Calculated properties

When Mg4HfSnO8 in C2/m, no. 12 is calculated with DFT (r2SCAN), the mean bond length between the Sn site and its 6 nearest neighbours is 2.080 angstrom.

When MgTi4O8 in R-3m, no. 166 ((0001) biaxial strain, ε = +0.5%) is calculated with DFT (PBEsol), the electronic density of states near the Fermi level (within about 0.4 eV) is 0.331 states/eV per atom, the strain-induced change in total energy is 0.528 meV atom⁻¹ and the mean in-plane normal stress in the tension-positive convention is 1.630 GPa.

We ran DFT (PBEsol) on InAsOF5 in C2/m and found that its D_calc is 4.216 g/cm3, its mean nearest-neighbor separation is 1.865 angstrom, its lattice parameter along the a axis is 9.049 angstrom, its unit cell dimension b is 6.938 angstrom, its length of lattice vector c is 8.267 angstrom and its β angle of the conventional unit cell is 114.1 °.

When TiPS3 in C2/m, no. 12 is calculated with DFT-LDA (remark: doubtful: it includes the strain energy of another functional's geometry), the ΔH_f is -0.86 eV per atom.

We ran DFT (PBEsol) on NaLiMn3O6 in C2, no. 5 and found that its largest on-site spin moment is 3.517 μ_B.

When SiC (P63mc) is measured, the Debye temperature is 1200 K (6H, 300 K). When 6H-SiC in P6_3mc, no. 186 (relaxed from P63mc) is calculated with SevenNet-l3i5+D3(BJ) (machine-learned potential), the Θ_D (elastic) is 945.1 K.

We ran DFT (r2SCAN) on LiAgO in F-43m, no. 216 and found that its ΔH_f is -0.72 eV per atom.

We ran DFT (PBEsol) on ZrOSe in I-4m2, no. 119 and found that its D_calc is 5.200 g/cm3, its mean nearest-neighbor separation is 2.284 angstrom, its lattice parameter along the a axis is 4.956 angstrom, its length of lattice vector c is 9.682 angstrom and its mean bond length between the Se site and its 3 nearest neighbours is 2.517 angstrom.

When EuSrO2 in P4/mmm, no. 123 is calculated with PBE+U, the largest on-site spin moment is 6.722 μ_B.

We ran SevenNet-l3i5 (machine-learned potential) on PtNi2Sn in Fm-3m, no. 225 and found that its V/N is 14.1 Å3/atom.

We ran DFT (PBE) on Ta3W2Ru5 in P2/m, no. 10 (pressurized to 16 GPa) and found that its V/N is 14.8 Å3/atom.

When SnGe2S3 in Immm, no. 71 is calculated with DFT (PBE), the lowest optical phonon frequency at Γ (imaginary shown as negative) is -121.6 1/cm.

We ran MACE-MPA-0 (machine-learned potential) on AgTlSe2 in P3m1, no. 156 and found that its lowest optical phonon frequency at Γ (imaginary shown as negative) is 23.16 1/cm.

We ran DFT-LDA on LuGe2TaO6 in Fm-3m, no. 225 and found that its ΔH_f is -2.31 eV per atom.

We ran DFT (r2SCAN) on a two-dimensional crystal of WMoO6 (in-plane ε_xx = ε_yy = -0.75%) (remark: doubtful) and found that its electron affinity (EA) is 7.97 eV.

When PrCr2Al9 in P6/mmm, no. 191 is calculated with DFT (PBE), the V/N is 17.9 Å3/atom.

We ran DFT (PBE) on TiOSe in F-43m, no. 216 (remark: without LO-TO splitting) and found that its highest optical phonon frequency at Γ is 262 1/cm.

When Co5NiSi3 in Amm2 is calculated with DFT (PBEsol), the V/N is 10.9 Å3/atom.

When LaAlO3 (Pm-3m) at ambient pressure is measured, the volume is 11.08 Å³/atom (diffraction). When LaAlO3 in I4/mcm, no. 140 (pressurized to 2 GPa) is calculated with PET-OMAD-S (machine-learned potential), the V/N is 10.9 Å3/atom.

When Ag2In in Pmm2, no. 25 ((100) biaxial strain, ε = +1.2%) is calculated with DFT (PBE), the lattice parameter along the a axis is 3.095 angstrom, the unit cell dimension b is 4.867 angstrom, the length of lattice vector c is 16.30 angstrom, the D_calc is 8.938 g/cm3, the mean nearest-neighbor separation is 2.967 angstrom and the distance from indium to the closest atom in its first coordination shell is 2.957 angstrom.

We ran GFN1-xTB (tight binding) on GeSi2N4 in R3m, no. 160 (ε_[1-100] = +1.2%, uniaxial) (remark: doubtful) and found that its hole eff. mass (directional harmonic avg.) is 2.994 mₑ.

When a two-dimensional crystal of NbWTe3S is calculated with SCAN, the work function Φ is 5.06 eV.

We ran DFT (PBE) on In3GaP4 in P-43m (-1% uniaxial strain along [110]) and found that its lowest optical phonon frequency at Γ (imaginary shown as negative) is 64.88 1/cm.

We ran MACE-MPA-0 (machine-learned potential) on InGaPAs in R3m, no. 160 ((0001) biaxial strain, ε = -0.75%) and found that its V/N is 25.0 Å3/atom.

We ran SevenNet-l3i5 (machine-learned potential) on MgCdTe2 in P-4m2, no. 115 (ε_[001] = +2.4%, uniaxial) (remark: without LO-TO splitting) and found that its highest optical phonon frequency at Γ is 227 1/cm.

We ran DFT-LDA on ScGa2AlSe6 in R3, no. 146 and found that its V/N is 21.1 Å3/atom.

When HfPtS4 in P2/m, no. 10 is calculated with rev-vdW-DF2, the calculated band-gap energy is 0.71 eV.

In the lab, unstrained Ti3Al (P63/mmc) shows a band gap of 0 eV (metallic, no gap). We ran DFT (PBE) on Ti3Al in P63/mmc (+1% uniaxial strain along [0001]) and found that its calculated band-gap energy is 0.00 eV.

We ran MACE-MPA-0 (machine-learned potential) on Li2Pd3SN8 in R-3m, no. 166 and found that its ΔH_f is 0.90 eV per atom.

We ran DFT (PBE) on SiGe in P2_1/m, no. 11 ((001) biaxial strain, ε = +1.2%) and found that its lowest optical phonon frequency at Γ (imaginary shown as negative) is 81.27 1/cm.

We ran LAK on InAl2Sb3 in P3m1 and found that its calculated band-gap energy is 1.13 eV.

When Hg2Zn2S3Se in P3m1, no. 156 is calculated with Stillinger-Weber (force field), the Voigt–Reuss–Hill shear modulus is 27.44 GPa, the VRH-averaged elastic modulus E is 73.64 GPa, the C11 is 114.8 GPa, the C12 is 59.00 GPa, the C13 is 56.58 GPa and the C33 is 124.7 GPa.